Calculations on AgCuNi$_4$Sn$_2$ (#166) (biaxial ε$_∥$ = -0.8%, (0001) plane) with PET-OMat-S (machine-learned potential) yield a volume of 13.9 Å3/atom.

Calculations on gold(I) bromide (#225) with PBE+D3(BJ) yield a volume of 23.2 Å3/atom. When AuBr (I41/amd) is measured, the volume is 27.85 Å³/atom (diffraction).

With MACE-MPA-0 (machine-learned potential), we obtain for Ba$_3$HfO$_9$Pb$_2$ (#123) a volume of 15.9 Å3/atom.

With PET-OMat-S (machine-learned potential), we obtain for CMoSi (#107) (biaxial ε$_∥$ = -1.6%, (001) plane) a volume of 12.0 Å3/atom.